Formula, Space group, System, Method, Remark, Total magnetic moment per atom [μB per atom], expt.
MnSc6GeN, No. 216, -, HSE06 hybrid DFT, -, 0.2, -
titanium iron nitride Ti7FeN2, No. 225, -, LDA (VWN), not the ground state, 0.2, -
Co3Ni, Pmmn, -, DFT-LDA, -, 1.3, -
calcium magnesium cobalt silicide CaMgCo2Si2, No. 164, -, vdW-DF2, -, 0.1, -
chromium selenide bromide, No. 12, ↑↑↓, LDA+U, -, 0.3, -
TaCo4Ga3 intermetallic, No. 139, -, mBEEF, -, 0.3, -
osmium(VI) fluoride, No. 162, -, EV93, -, 0.3, -
Mo2VSe2Te4, No. 156, cell parameters taken from HfMo2Se2Te4, DFT (PBEsol), -, 0.1, -
double perovskite CoFeLa2O6, No. 148, -, LDA+U, -, 0.5, -
magnesium vanadium oxide Mg2VO3, No. 71, +2% [010] uniaxial strain, PBEsol+U, -, 0.0, -
NiCo2 intermetallic, No. 227, cell parameters taken from RhCo2, PBEsol+SOC, -, 1.4, -
Mn2PdIn intermetallic, No. 216, -, LDA (VWN), -, 0.1, "saturation moment per atom = 0.115 μB (polycrystal, 2 K, SQUID magnetometry)"